Simulation summary

rock salt yttrium antimonide by DFT-PBEsol → mean density of states in a window of roughly ±0.2 eV centred on EF 0.149 states/eV per atom, average Fermi velocity 7.474 10⁵ m/s
Na2ZnSe2 (Ibam, No. 72), N replacing Se, 25% N by HSE06@PBE → theoretical energy gap between occupied and unoccupied states 1.233 eV, total spin magnetic moment of the cell 1 μ_B, maximum local spin moment 0.263 μ_B
AlSc4N5 (R-3m, No. 166), neutral missing Al atom, 40-atom cell by HSE03 (remark: doubtful: the moment doesn't fit the electron count, so bands are partly filled on this k-mesh) → theoretical maximum bandgap in the neighbourhood of the Fermi energy 0.663 eV, theoretical energy gap between occupied and unoccupied states 0.000 eV, total spin magnetic moment of the cell 2.254 μ_B, maximum local spin moment 0.322 μ_B
boron nitride (P-6m2, No. 187), 2D sheet, 2 layers by vdW-DF-cx (remark: doubtful) → conduction band minimum below the vacuum level 1.78 eV [observed: BN (cubic, F-43m): electron affinity = -0.3 eV]
(001)-oriented CuAl5 surface (P2/m, No. 10), 20.0 Å film by DFT (LDA) → electron work function 4.22 eV
β-silicon nitride, neutral missing N atom (site 2 of 2), 28-atom cell, N-rich by DFT-PBEsol (remark: doubtful: it includes the strain energy of another functional's geometry) → formation energy E_f 5.73 eV
(010)-oriented PtPdGeSi surface (Pmc2_1, No. 26), 6.1 Å film by DFT-PBEsol → electron work function 4.35 eV
(010)-oriented WPSb surface (Cmc2_1, No. 36), 12.1 Å film by DFT-PBEsol → electron work function 4.69 eV
Ti3Co3Si2Ge (P-6, No. 174) by DFT (LDA) → mean density of states in a window of roughly ±0.4 eV centred on EF 0.731 states/eV per atom
Sr2HfSnO6 (I4/m, No. 87) by SevenNet-l3i5 (machine-learned potential) (remark: without LO-TO splitting) → ω_max(Γ) 775 1/cm
(11-20)-oriented TaVC surface (P3m1, No. 156), 6.0 Å film by DFT-r2SCAN → electron work function 3.53 eV
Hf2Zr2CN3 (R3m), B substituting for N (next to 6 Zr), 1 in 12 by DFT-r2SCAN → a-axis length 3.259 Å, c-axis lattice parameter 31.92 Å, ⟨d⟩ from the doped site to its 6 NNs 2.321 Å, relative change in mean atomic volume 1.266 %
ScAlN2 (Cm, No. 8) by DFT-r2SCAN → theoretical smallest valence-to-conduction band gap at the same k-point 3.070 eV
Al4SbAs3 (P-43m, No. 215), Se replacing Sb, 1 in 4 by DFT (LDA) (remark: doubtful) → total spin magnetic moment of the cell 0.000 μ_B, maximum local spin moment 0.000 μ_B
NbMoS3Se (P3m1, No. 156), Br replacing S (site 3 of 3), 1 in 12 by rev-vdW-DF2 → mean density of states in a window of roughly ±0.4 eV centred on EF 0.284 states/eV per atom
Ge2SSe (Pmc21), sheet, 2 layers by rev-vdW-DF2 (remark: doubtful) → conduction band minimum below the vacuum level 3.64 eV
(110)-oriented chalcopyrite copper gallium diselenide surface, 4.0 Å film by DFT-PBE → ionisation energy 5.57 eV
PbCd5Se5Te (Cm, No. 8) by DFT-PBEsol → Se–neighbour distance averaged over the 3 closest atoms 2.663 Å
V6O7F5 (Amm2), neutral C interstitial, 36-atom cell by DFT-PBEsol → maximum change in position of a host atom 0.736 Å
(010)-oriented fergusonite lutetium tantalate surface (C2/c, No. 15), 10.9 Å film by DFT-PBE → conduction band minimum below the vacuum level 3.54 eV
Nb4CrN5 (I4/mmm), (110) surface, 8.6 Å film by DFT-PBEsol (remark: not the ground state; doubtful) → surface energy per unit area 1.33 J/m²
Sn3GeSi2N8 (Pm, No. 6), neutral Ge-on-Si antisite (site 2 of 2), 28-atom cell by DFT-PBE → mean outward NN displacement Δr around the defect 0.090 Å, maximum change in position of a host atom 0.115 Å
MgZn3O4 (P3m1, No. 156), Ag replacing Zn (site 4 of 6), 5.56% Ag by DFT-PBE → theoretical maximum bandgap in the neighbourhood of the Fermi energy 1.098 eV, theoretical energy gap between occupied and unoccupied states 0.000 eV [observed: Mg0.25Zn0.75O (alloy, wurtzite, P63mc): band gap = 3.8 eV (film, 300 K, optical absorption)]
(110)-oriented K2TlIn surface (F-43m, No. 216), 8.7 Å film by DFT-PBE → mean nearest-neighbour distance 3.411 Å, height difference between the highest and lowest nuclei in the film 9.277 Å, shortest interatomic distance d_min 3.207 Å